Q: What does MACE-MPA-0 (machine-learned potential) give for rocksalt InAs (Fm-3m)?
A: The GH is 26.85 GPa, the E_VRH is 70.55 GPa, the elastic constant C11 is 122.9 GPa, the elastic constant C12 is 33.28 GPa, the elastic constant C44 is 18.80 GPa and the ν (Hill average) is 0.314.
Experiment gives InAs (F-43m) a shear modulus of 28 GPa, a Young's modulus of 74 GPa and a Poisson's ratio of 0.282 (isotropic average of measured elastic constants).

Task: estimate the DFT (PBE) result for In3GaP4 (P-43m).
Answer: GH 34.84 GPa, E_VRH 88.27 GPa, elastic constant C11 94.22 GPa, elastic constant C12 47.46 GPa and elastic constant C44 45.53 GPa

Q: What does DFT (PBEsol) give for RbPb2AsBr2 (P-6m2)?
A: The GH is 13.40 GPa, the E_VRH is 35.03 GPa, the elastic constant C11 is 40.93 GPa, the elastic constant C12 is 23.31 GPa, the elastic constant C13 is 22.10 GPa and the elastic constant C33 is 57.99 GPa.

Q: What does DFT (r2SCAN) give for tetragonal HfSiSe (P4/nmm) (remark: doubtful)?
A: The GH is 72.38 GPa, the E_VRH is 178.4 GPa, the elastic constant C11 is 240.4 GPa, the elastic constant C12 is 76.45 GPa, the elastic constant C13 is 85.69 GPa and the elastic constant C33 is 106.1 GPa.

Task: estimate the DFT-LDA result for rhombohedral Bi2SeTe2 (R3m).
Answer: GH 26.71 GPa, E_VRH 66.81 GPa, elastic constant C11 87.10 GPa, elastic constant C12 24.15 GPa and elastic constant C13 31.52 GPa

Q: What does PET-MAD-S 1.6 (machine-learned potential) give for InAlSb2 (P-4m2)?
A: The GH is 22.54 GPa, the E_VRH is 58.17 GPa, the elastic constant C11 is 81.46 GPa, the elastic constant C12 is 21.85 GPa, the elastic constant C13 is 36.14 GPa and the elastic constant C33 is 65.63 GPa.

Q: What does MACE-MPA-0 (machine-learned potential) give for MgPdGa6 (P4/mmm)?
A: The GH is 7.20 GPa, the E_VRH is 20.72 GPa, the elastic constant C11 is 59.80 GPa, the elastic constant C12 is 46.45 GPa, the elastic constant C13 is 56.20 GPa and the elastic constant C33 is 100.5 GPa.

Task: estimate the MACE-MPA-0 (machine-learned potential) result for In2AlN2As (Imm2).
Answer: GH 36.16 GPa, E_VRH 96.85 GPa, ν (Hill average) 0.339, Vickers hardness HV from an empirical formula 5.461 GPa, polycrystalline P-wave velocity 5.117 km s⁻¹ and transverse sound velocity vt of the polycrystalline aggregate 2.525 km s⁻¹

Task: estimate the PET-MAD-S 1.6 (machine-learned potential) result for ScGaAs2 (R-3m).
Answer: GH 23.69 GPa, E_VRH 65.25 GPa, elastic constant C11 134.7 GPa, elastic constant C12 66.90 GPa, elastic constant C13 59.83 GPa and elastic constant C33 155.4 GPa

Task: estimate the PET-MAD-S 1.6+D3(BJ) (machine-learned potential) result for monoclinic CaMgZn4As4 (P2/m).
Answer: GH 32.66 GPa and E_VRH 84.07 GPa

Q: What does DFT-LDA give for B1 InN (on the lattice of ScN)?
A: The GH is 157.9 GPa, the E_VRH is 410.3 GPa, the elastic constant C11 is 582.3 GPa, the elastic constant C12 is 219.4 GPa and the elastic constant C44 is 143.9 GPa.

Q: What does GFN1-xTB (tight binding) give for rhombohedral LiBi6Se8 (R-3)?
A: The GH is 17.43 GPa, the E_VRH is 47.85 GPa, the elastic constant C11 is 111.3 GPa, the elastic constant C12 is 49.53 GPa, the elastic constant C13 is 29.10 GPa and the elastic constant C33 is 125.3 GPa.

Q: What does SevenNet-0 (machine-learned potential) give for rhombohedral Hf2Zr5N7 (R-3m)?
A: The GH is 98.69 GPa, the E_VRH is 263.5 GPa, the elastic constant C11 is 392.3 GPa, the elastic constant C12 is 193.5 GPa, the elastic constant C13 is 215.7 GPa and the elastic constant C33 is 363.3 GPa.

Task: estimate the MACE-MPA-0 (machine-learned potential) result for orthorhombic Ru3Ag (Cmmm).
Answer: GH 106.9 GPa, E_VRH 278.6 GPa, ν (Hill average) 0.303, polycrystalline P-wave velocity 5.683 km s⁻¹, transverse sound velocity vt of the polycrystalline aggregate 3.021 km s⁻¹ and Debye characteristic temperature from elastic data 411.5 K

Q: What does MACE-MPA-0 (machine-learned potential) give for triclinic Sr5Sb3O12 (P-1)?
A: The GH is 57.08 GPa, the E_VRH is 145.7 GPa, the ν (Hill average) is 0.276, the polycrystalline P-wave velocity is 5.745 km s⁻¹, the transverse sound velocity vt of the polycrystalline aggregate is 3.195 km s⁻¹ and the Debye characteristic temperature from elastic data is 431.7 K.

Task: estimate the MACE-MPA-0 (machine-learned potential) result for orthorhombic TaNb3AsP3 (Pmm2).
Answer: GH 107.3 GPa and E_VRH 273.7 GPa

Task: estimate the MACE-MPA-0+D3(BJ) (machine-learned potential) result for monoclinic CuInBr2I2 (P2/m).
Answer: GH 8.26 GPa, E_VRH 21.33 GPa and ν (Hill average) 0.292

Task: estimate the DFT-LDA result for beta-Ag2Te (P21/c).
Answer: GH 19.85 GPa, E_VRH 54.95 GPa, ν (Hill average) 0.384, polycrystalline P-wave velocity 3.454 km s⁻¹, transverse sound velocity vt of the polycrystalline aggregate 1.500 km s⁻¹ and Debye characteristic temperature from elastic data 181.3 K
In experiments on it, the Debye temperature is 150 K (α, monoclinic, 80 K).

Q: What does PET-OMat-S (machine-learned potential) give for trigonal TiMoN2 (P-3m1)?
A: The GH is 182.3 GPa, the E_VRH is 454.4 GPa, the elastic constant C11 is 478.5 GPa, the elastic constant C12 is 154.4 GPa, the elastic constant C13 is 209.0 GPa and the elastic constant C33 is 624.2 GPa.

Q: What does PET-OMat-S (machine-learned potential) give for monoclinic TiTaRu2Si4 (P2/m)?
A: The GH is 89.91 GPa and the E_VRH is 230.2 GPa.

Task: estimate the CHGNet 0.3.0 (machine-learned potential) result for tetragonal BaCoCO2 (P4/mmm).
Answer: GH 56.76 GPa, E_VRH 147.7 GPa, elastic constant C11 193.7 GPa, elastic constant C12 104.8 GPa, elastic constant C13 64.86 GPa and elastic constant C33 259.9 GPa

Task: estimate the PET-OMAD-S (machine-learned potential) result for hexagonal TaW4CN4 (P-6m2).
Answer: GH 160.4 GPa, E_VRH 418.4 GPa, elastic constant C11 565.5 GPa, elastic constant C12 217.4 GPa, elastic constant C13 250.7 GPa and elastic constant C33 649.3 GPa

Task: estimate the SevenNet-0 (machine-learned potential) result for orthorhombic NiPdGeSi (Pmn2_1) (remark: doubtful: it relaxed to a cell whose proportions differ from the given one's by over 8%).
Answer: GH 29.45 GPa, E_VRH 82.54 GPa, ν (Hill average) 0.402, polycrystalline P-wave velocity 4.813 km s⁻¹, transverse sound velocity vt of the polycrystalline aggregate 1.952 km s⁻¹ and Debye characteristic temperature from elastic data 271.2 K

Q: What does DFT (PBE) give for trigonal MgSnN2 (P3m1) (on the lattice of MgGeN2)?
A: The GH is 48.44 GPa, the E_VRH is 135.4 GPa, the elastic constant C11 is 316.5 GPa, the elastic constant C12 is 195.9 GPa and the elastic constant C13 is 161.0 GPa.